Within HSE12, the (110) face of Sr$_2$Ni$_3$ [Cmce, orthorhombic] (d$_{slab}$ = 4.5 Å) (remark: doubtful: it includes the strain energy of another functional's geometry) is found to have a surface energy σ of 0.64 J m⁻².

Within HSE06 hybrid DFT, the (100) face of LaZnAl [C2/m, monoclinic] (d$_{slab}$ = 7.6 Å) is found to have a WF of 4.03 eV.

Within DFT (PBEsol), In$_2$V$_2$O$_7$ [C2/m, monoclinic] is found to have a Debye temperature from elastic constants of 429.4 K.

The (010) face of V$_5$Ru$_6$Zn [Cmmm, orthorhombic] (d$_{slab}$ = 6.3 Å) was studied in DFT-LDA, where its average DOS within approximately ±0.2 eV of the Fermi level equals 1.187 states/eV per atom.

The (010) surface of Hf3PTe3 [P21/m] (5.7 Å film) was studied in r2SCAN meta-GGA, where its average nearest-neighbor distance equals 2.620 Å, its vertical distance between the film's topmost and bottommost nuclei equals 4.857 Å and its min. internuclear distance equals 2.417 Å.

A neutral Ni vacancy in Co2NiAl3 [P3m1] (54-atom cell, from the pure elements) was studied in r2SCAN meta-GGA (remark: doubtful: the cells may differ in a second way, such as a distortion that only some of them made, so their differences needn't come from the stated change), where its defect formation enthalpy ΔH$_f$ equals 1.23 eV.

Within DFT (PBEsol), ZrNi$_6$Si$_4$ [P$\bar{6}$m2, hexagonal] is found to have an E$_{form}$ of -0.75 eV per atom.

Within DFT-LDA, neutral O in an interstitial position in ScPd$_6$Sn$_2$ [P$\bar{6}$2m, hexagonal] (pure-element reservoirs, 27-atom supercell) (remark: doubtful: it includes the strain energy of another functional's geometry) is found to have a defect formation enthalpy ΔH$_f$ of -2.38 eV.

Within r2SCAN+D3(BJ), a sheet of Pt2S3Se [Cm] (1 layer) is found to have a computed direct band gap of 2.011 eV.

Within HSE06 hybrid DFT, the (001) face of CaRhSn$_2$ [Cmcm, orthorhombic] (d$_{slab}$ = 11.2 Å) (remark: doubtful: it includes the strain energy of another functional's geometry) is found to have a surface energy σ of 0.99 J m⁻².

Within HISS, the (001) face of VPd [P4/nmm, tetragonal] (d$_{slab}$ = 17.8 Å) is found to have an average DOS within approximately ±0.2 eV of the Fermi level of 0.784 states/eV per atom.

Within r2SCAN meta-GGA, a Te-on-As substitution (site 2 of 3) in Ga$_4$Al$_2$PAs$_5$ [R3, rhombohedral] (1 in every 20 substituted) is found to have an energy of substitution of 1.27 eV.

A Sb-on-Bi substitution in NaBiZr$_2$O$_6$ [R3, rhombohedral] (1 in every 4 substituted) was studied in HSE06 hybrid DFT, where its computed maximum bandgap in the neighbourhood of the Fermi energy equals 4.402 eV and its computed electronic gap between occupied and empty levels equals 4.402 eV.

A (11$\bar{2}$0) surface slab of BaPdP (approximately 8 Å thick, indexed in the ordered unit cell, with Sr on the outermost Ba sites) was studied in r2SCAN meta-GGA, where its WF equals 3.55 eV.

A neutral Sc monovacancy in ScZrBi [I4/mmm, tetragonal] (pure-element reservoirs, 30-atom supercell) was studied in HSE06 hybrid DFT (remark: doubtful: it includes the strain energy of another functional's geometry), where its defect formation enthalpy ΔH$_f$ equals 1.73 eV.

A S-on-O substitution (site 2 of 2) in MgTa$_2$O$_6$ [P4$_2$/mnm, tetragonal] (1 in every 24 substituted) was studied in HSE06 hybrid DFT, where its computed maximum bandgap in the neighbourhood of the Fermi energy equals 3.151 eV and its computed electronic gap between occupied and empty levels equals 3.151 eV. When undoped MgTa2O6 (P42/mnm) is measured, the band gap is 4.28 eV (absorption edge in optical transmission).